Simulation summary

tetragonal WNbGeSi3 (space group P4/mmm, #123)
functional: DFT-HSE06
average volume per atom: 14 Å³/atom

rhombohedral Be3ZnS3Te (space group R3m, #160)
functional: DFT-PBEsol
lowest zone-centre optic mode frequency (negative when imaginary): 107.8 cm-1
average ε∞: 6.274
mean long-wavelength refractive index: 2.505

hexagonal SrIn5 (space group P6/mmm, #191)
functional: DFT-r2SCAN
average volume per atom: 28 Å³/atom

CsCl-type nickel monoaluminide, shear strain of +2.25% between the [001] and [110] directions
functional: PET-OMAD-S (machine-learned potential)
energy relative to the unstrained structure: 2.073 meV per atom
shear stress σs: 2.535 GPa

cubic Ba4TeO3 (space group Pm-3m, #221)
functional: SCAN
remark: doubtful: it includes the strain energy of another functional's geometry
enthalpy of formation: -2.1 eV per atom

tetragonal In2AlNAs2 (space group I-4m2, #119)
functional: DFT-PBEsol
average volume per atom: 22 Å³/atom

tetragonal YCuIn3 (space group I4mm, #107)
functional: PET-MAD-S 1.6 (machine-learned potential)
average volume per atom: 23 Å³/atom

K5AuP2 (space group R-3m)
functional: MACE-MPA-0+D3(BJ) (machine-learned potential)
remark: without LO-TO splitting
highest-frequency Γ mode without LO–TO splitting: 299 cm-1

rhombohedral Cd2Sc2O5 (space group R3m, #160)
functional: SCAN+rVV10
orientationally averaged effective hole mass (harmonic average): 0.928 m_0

Ga3AlN4 (space group P-43m), -0.8% uniaxial strain along [001]
functional: MACE-MPA-0 (machine-learned potential)
energy relative to the unstrained structure: 0.326 meV per atom
σ (uniaxial, tension positive): -1.120 GPa

orthorhombic copper germanium sulfide (Cu2GeS3) (space group Imm2, #44), -0.75% [010] uniaxial strain
functional: DFT-PBEsol
average volume per atom: 18 Å³/atom

Cu3Ni3Sn2 (space group Fmmm), -3% biaxial strain in the (100) plane
functional: DFT-r2SCAN
average volume per atom: 13 Å³/atom

trigonal AlPSiS (space group P3m1, #156)
functional: HSE06+D3
lattice parameter a: 3.538 angstrom
length of lattice vector c: 7.944 angstrom
density: 2.277 g/cc
nearest-neighbor distance averaged over all atoms: 2.279 angstrom

triclinic AuCdGaTe3 (space group P1, #1)
functional: DFT-r2SCAN
lattice parameter a: 4.484 angstrom
lattice constant b: 6.381 angstrom
length of lattice vector c: 7.729 angstrom
density: 6.620 g/cc
nearest-neighbor distance averaged over all atoms: 2.682 angstrom
avg. distance from Au to its 4 NNs: 2.735 angstrom

rhombohedral ordered Cd0.2Zn0.8Se (space group R3m, #160), -0.75% biaxial strain parallel to (0001)
functional: r2SCAN+D3(BJ)
calculated bandgap: 1.4 eV
expt.: Cd0.2Zn0.8Se (alloy, zincblende, F-43m): band gap 2.37 eV (film, 300 K, spectroscopic ellipsometry)

Nb2O5 (space group C2/m), +1% uniaxial strain along [001]
functional: DFT-r2SCAN
lowest zone-centre optic mode frequency (negative when imaginary): 86.83 cm-1
average ε∞: 3.955
mean long-wavelength refractive index: 1.989
expt.: unstrained Nb2O5 (B, C2/c): refractive index 2.64 (at 632.8 nm)

rhombohedral YZr3Al8 (space group R3m, #160)
functional: DFT-PBEsol
enthalpy of formation: -0.5 eV per atom

Rh3Ag (space group Cmmm)
functional: DFT-PBEsol
N(E) within ~0.2 eV of EF: 1.718 states/eV per atom
average vF: 3.016 10⁵ m/s
polarization-averaged intraband plasma energy: 6.422 eV
mean ρ0 × λ over crystal directions: 4.888 10⁻¹⁶ Ω m²

monoclinic ordered In0.25Al0.75P (space group Cm, #8)
functional: r2SCAN+D4
enthalpy of formation: -0.6 eV per atom

tetragonal Zr4RuPd (space group P4/mmm, #123)
functional: SevenNet-l3i5 (machine-learned potential)
remark: doubtful: it relaxed to a cell whose proportions differ from the given one's by over 8%
Hill shear modulus: 21.64 GPa
VRH Young's modulus: 60.70 GPa
elastic constant C11: 162.2 GPa
elastic constant C12: 111.2 GPa
elastic constant C13: 95.56 GPa
elastic constant C33: 94.12 GPa

monoclinic Au2SiS3 (space group Cc, #9), in the Au2GeS3 lattice
functional: PBEsol+D3(BJ)
calculated bandgap: 0.8 eV

trigonal Hf3NbAl2 (space group P-3m1, #164)
functional: DFT-r2SCAN
enthalpy of formation: -0.3 eV per atom

orthorhombic CdSiAsN (space group I212121, #24)
functional: DFT-HSE06
remark: doubtful: it includes the strain energy of another functional's geometry
energy of mixing ΔE_mix (reference states: CdSiAs2 and CdSiN2, both in space group I-42d): 199.7 meV per atom

rhombohedral ordered PbS0.25Se0.5Te0.25 (space group R3m, #160), +1.5% biaxial strain parallel to (11-20)
functional: DFT-r2SCAN
lowest zone-centre optic mode frequency (negative when imaginary): 25.29 cm-1